[HSE06@PBE] monoclinic Ag2CO3 in #12: calculated bandgap = 1.81 eV [experiment: Ag2CO3 (monoclinic, P21/m): band gap = 2.5 eV]
[DFT-HSE06] cubic MnCl2 in #225 (remark: not the ground state): calculated bandgap = 4.01 eV
[DFT-r2SCAN] Sr2SnZrO6 in Fm-3m: calculated bandgap = 5.01 eV
[PBEsol0] altaite (PbTe): calculated bandgap = 1.50 eV [experiment: band gap = 0.31 eV (cubic, 298 K)]
[GLLB-SC] trigonal Sr3SiSe in #156, at 1 GPa: calculated bandgap = 1.77 eV
[DFT-HSE06] trigonal InBN2 in #156: calculated bandgap = 0.59 eV
[GW (G₀W₀@PBE)] orthorhombic SnGeSe2 in #26: calculated bandgap = 0.87 eV
[HSE06+D4] MgZnO2 in P3m1, -0.8% biaxial strain in the (0001) plane: calculated bandgap = 3.08 eV [experiment: MgZnO2 (alloy, P63mc): band gap = 4.5 eV (film)]
[r2SCAN+rVV10] cinnabar-type HgO, -1.5% biaxial strain in the (0001) plane: calculated bandgap = 1.36 eV [experiment: unstrained HgO (Pnma): band gap = 2.19 eV (powder, photoconductivity)]
[GW (G₀W₀@PBE)] tetragonal YOI in #129, on the lattice of BiOI: calculated bandgap = 5.02 eV
[HSE06@PBE] tetragonal KLaAu4O8 in #82: calculated bandgap = 3.23 eV
[HSE06@PBE] Sb, sheet: calculated bandgap = 1.74 eV
[DFT-r2SCAN] HfTiGe2Si2 in F222, +1.2% biaxial strain in the (001) plane: calculated bandgap = 0.00 eV
[revPBE] anatase HfO2: calculated bandgap = 4.49 eV [experiment: HfO2 (amorphous): band gap = 5.7 eV (electron energy loss spectroscopy)]
[HSE06@PBE] trigonal In5AlP4As2 in #156, -1% biaxial strain in the (0001) plane: calculated bandgap = 1.13 eV
[SCAN] alpha-quartz SiO2 in #154: calculated bandgap = 6.30 eV [experiment: band gap = 9.3 eV (quartz, single crystal, 298 K, indirect)]